DFT results

[r²SCAN] Nb2 O10 P1 Sb1 (Pm): energy of formation = -2.17 eV/atom
[GGA-PBE] Mn1 O1 (P4_2/mmc), using the CuO cell parameters: mean distance to the nearest neighbour = 1.966 Å, mean distance from the Mn site to its 4 nearest neighbours = 1.966 Å
[r²SCAN] antiperovskite Mn3PdN (Pm-3m) (remark: not the ground state): net moment = 2.28 μB/atom
[LDA] Fe1 Ge1 Mn1 (P6_3/mmc), +1% isotropic strain within the (0001) plane: net moment = 0.84 μB/atom
[GGA-PBEsol] Al1 N1, +0.8% isotropic strain within the (10-10) plane: volume = 10.6 Å³/atom; vs measured: unstrained Al1 N1 (P63mc): volume 10.43 Å³/atom (diffraction)
[GGA-PBEsol] ordered Mg0.5Zn0.5O (P3m1), biaxially strained by +3% in the (0001) plane, cell otherwise fixed: mean distance to the nearest neighbour = 2.004 Å, shortest distance from Zn to its first shell of neighbours = 1.998 Å, longest distance from Zn to its first shell of neighbours = 2.024 Å
[GGA-PBE] tetragonal PbTiO3 (P4mm), -3.6% isotropic strain within the (110) plane: strain normal to the (110) plane = 1.729 %
[PET-OMat-S (machine-learned potential)] HfVTi2O8 (Cmm2) (remark: without LO-TO splitting): top optical phonon = 770 cm-1
[GGA-PBE] NaYbTe2 (R-3m): lowest optical phonon at the zone centre (negative if imaginary) = 89.95 cm⁻¹, mean electronic relative permittivity = 7.335, long-wavelength refractive index (mean over directions) = 2.708, birefringence (extraordinary less ordinary index) = -0.432
[MACE-MPA-0 (machine-learned potential)] N2 Sn1 Zn1 (R-3m): energy of formation = 0.27 eV/atom
[PET-OMAD-S (machine-learned potential)] WTi3Te8 (Imm2) (remark: doubtful: it includes the strain energy of another functional's geometry): energy of formation = -0.46 eV/atom
[RPBE] Hf1 O4 Si1 (I-4m2): volume = 11.8 Å³/atom; vs measured: Hf1 O4 Si1 (I41/amd): volume 10.73 Å³/atom (diffraction)
[GFN1-xTB (tight binding)] ordered Sn0.25Ge0.625Si0.125 (R3m), -3% isotropic strain within the (0001) plane: energy relative to the unstrained cell = 13.28 meV/atom, mean in-plane stress, positive in tension = -2.563 GPa
[GGA-PBEsol] In6 La1 Sc1 (P4/mmm): energy of formation = -0.45 eV/atom
[GGA-PBE] Zn4SSe2Te (Aem2): mean electron mass = 0.10 m_e
[GGA-PBE] Al2 Bi1 La1 O6 (R32): mean electron mass = 0.33 m_e